DFT results

GaInAl₂Te₃Se [Immm] by PBEsol => formation energy -0.27 eV/atom
scheelite-type potassium pertechnetate by revPBE => formation energy -1.75 eV/atom; vs experiment: formation enthalpy = -1035.1 kJ/mol (298 K)
nickel monosilicide [Pmmn], (001) surface, film thickness 14.0 Å by PBE (remark: doubtful: it includes the strain energy of another functional's geometry) => surface energy 1.85 J/m2
TiCoSi4 [Amm2], (010) surface, 6.9 Å film by PBEsol => density of states within about 0.2 eV of the Fermi level 0.419 states/eV per atom
cadmium telluride, Ga_Cd, substituted fraction x = 1/16 by PBEsol => lattice constant a 6.498 Å, mean distance from the doped site to its 4 nearest neighbours 2.776 Å, change in volume per atom 0.036 %
cesium hexachlorogermanate [Fm3̄m], (111) surface, film thickness 5.9 Å by PBEsol => surface energy 0.07 J/m2
Ga6Te3Se2S, sheet by LDA (remark: doubtful: it includes the strain energy of another functional's geometry) => energy of mixing from Ga2TeSe and Ga2TeS as such sheets -1.882 meV/atom
Cd₂SSe [Pmn2₁] by r2SCAN => bulk modulus 56 GPa
In₃ScO₆ [R3] by LDA (remark: doubtful: it includes the strain energy of another functional's geometry) => formation energy -2.37 eV/atom
zinc-blende SiGe by PBE => volume 22.1 Å³/atom
Fe3Co3PdPt2Ni3 [Pm] by PBEsol => density of states within about 0.4 eV of the Fermi level 1.064 states/eV per atom, spin polarisation near the Fermi level -44.61 %, largest spin moment on one atom 2.773 μB
tetragonal calcium titanate by rigid-ion Morse (force field) => volume 11.3 Å³/atom; vs experiment: volume = 11.76 Å³/atom (298 K, diffraction)
ZnMgTe₂ [R3m] by HSEsol => calculated band gap 2.17 eV
VTiHfN₃ [Imm2], (010) surface, film thickness 4.4 Å by PBE => work function 2.83 eV
calcium zirconium sulfide [Pnma], (010) surface, film thickness 7.4 Å by PBEsol => ionization energy 5.48 eV
lanthanum hexaboride [Pm3̄m], (111) surface, film thickness 4.8 Å by r2SCAN+rVV10 => calculated smallest direct gap 0.450 eV
β-germanium nitride, (0001) surface, film thickness 6.2 Å by MACE-MPA-0 (machine-learned potential) => surface energy 1.68 J/m2
W₂Nb₂SSe₇ [P3m1], V_Nb⁰ (site 1 of 2), 48-atom supercell by GFN1-xTB (tight binding) => density of states within about 0.4 eV of the Fermi level 0.566 states/eV per atom
Co₂FeSi [Fm3̄m], V_Si⁰, 32 atoms per supercell, pure elements as reference by PBEsol => formation energy 2.60 eV
AlBN₂, (112̄0) thin film, film thickness ~7 Å, plane indexed on the ordered lattice by PBE => calculated band gap 2.46 eV
GaAlCu₂S₄ [I4̄] by MACE-MPA-0 (machine-learned potential) => volume 19.0 Å³/atom
CdI2-type tin diselenide, two-dimensional (2D) nanosheet, 2 layers thick by LDA => ionization energy 6.09 eV
TaMoN [P4/nmm], (100) surface, 4.6 Å film by PBE => density of states within about 0.2 eV of the Fermi level 0.724 states/eV per atom
Hg2SSe [P3m1], (11-20) surface, 6.4 Å film by PET-OMAD-S (machine-learned potential) => surface energy 0.18 J/m2